Calculated properties

Cd1 Hg2 S1 Te2 in P3m1, no. 156, (112̄0) face, 9.1 Å film; HSE06; ionization potential: 5.7 eV
orthorhombic LaTaO₄, point defect Hᵢ⁰, 24-atom cell, from the pure elements; PBE (remark: doubtful: it includes the strain energy of another functional's geometry); E_form: 1.4 eV
Au1 Sb1 Te2 in R3m, no. 160, point defect Pb_Au, 1 in 7; PBEsol; N(E) within ~0.4 eV of EF: 0.539 states/eV per atom
Nb3B2 in P4/mbm, (100) surface, 6.2 Å film; PBE; N(E) within ~0.2 eV of EF: 0.828 states/eV per atom
Al1 As3 Ga1 In1 in Pm, no. 6, point defect V_As⁰ (site 2 of 6), 24-atom cell; PBE+D4 (remark: doubtful); total spin moment ms of the cell: 0.018 μ_B; largest atomic spin magnetic moment: 0.004 μ_B
ScGe2SbTe5 in P3m1, neutral Sc-on-Sb antisite, 36-atom cell, from the pure elements; rev-vdW-DF2; E_form: -2.5 eV
Cd4 S3 Te1 in Pmm2, no. 25; Stillinger-Weber (force field); bulk modulus K: 56 GPa
SnGe2SeTe2 in P3m1, (11-20) surface, 6.2 Å film; LDA; surface energy γ: 0.5 J/m²
Nb2S3Se in P3m1, neutral Nb vacancy (next to 3 S and 3 Se), 24-atom cell; PBE (remark: doubtful); N(E) within ~0.4 eV of EF: 0.540 states/eV per atom
Ti2C in Fd-3m, B substituting for C, 12.5% B; LDA; N(E) within ~0.4 eV of EF: 0.544 states/eV per atom
ZrGa2-type TiAl₂, (1 0 0) face, 3.9 Å film; PBE; work function φ: 3.8 eV
TiO₂(B) in C2/m, no. 12, (0 0 1) face, 19.0 Å film; LDA; ionization potential: 7.3 eV [measured: TiO2 (P42/mnm): ionisation energy 7.36 eV (single crystal, (001) face, photoelectron spectroscopy)]
Al2 Cu1 in Immm, no. 71, (1 1 0) face, 4.5 Å film; EAM (force field); surface energy γ: 1.2 J/m²
Ba2TiO4 in I4/mmm, (001) surface, 20.2 Å film; PBE; theoretical lowest direct bandgap: 1.968 eV
Mo2 S2 Se1 Te1 in P3m1, no. 156, point defect S_Se⁰, 24-atom cell; rVV10; mean radial displacement of the defect's first coordination shell (positive outward): -0.027 angstrom; max. displacement of host atoms: 0.027 angstrom
As1 B12 P1 in R3m, no. 160, point defect C_B (site 1 of 4), 1 in 48; r²SCAN; lattice parameter a: 6.036 angstrom; unit-cell edge length c: 11.89 angstrom; average of the 6 shortest interatomic distances from the doping site: 1.775 angstrom; relative change in volume per atom: -0.345 %
In4GaAs5 in Imm2; PBEsol; crystal density: 5.541 g cm⁻³; mean NN distance: 2.564 angstrom; lattice parameter a: 4.252 angstrom; b: 21.25 angstrom; unit-cell edge length c: 5.995 angstrom; average bond length from As to its 4 closest atoms: 2.602 angstrom
Hf1 N1 Ti1 in Cmmm, no. 65; PBE; lattice parameter a: 7.036 angstrom; b: 7.544 angstrom; unit-cell edge length c: 3.152 angstrom
Ag2 O3 in Fdd2, no. 43, point defect V_O⁰ (2-fold site), 30-atom cell, O-rich; MACE-MPA-0 (machine-learned potential); E_form: 0.1 eV
C1 Nb1 Ta1 in P3m1, no. 156, point defect V_Nb⁰, 27-atom cell; PBE; N(E) within ~0.4 eV of EF: 0.458 states/eV per atom
Al2PAs in R-3m, (11-20) surface, 16.4 Å film; RPBE; work function φ: 4.5 eV
Ge1 Mn3 in P6₃/mmc, no. 194, (0001) face, 8.3 Å film; PBE; N(E) within ~0.2 eV of EF: 1.175 states/eV per atom; spin polarization near the Fermi level: -2.19 %; largest atomic spin magnetic moment: 2.493 μ_B
C1 N7 Si6 in P1, no. 1, middle pair; PBEsol (remark: doubtful); total spin moment ms of the cell: 2 μ_B
Al2 Ru1 in Fm3̄m, no. 225, (1 1 0) face, 12.2 Å film; PBE; work function φ: 4.4 eV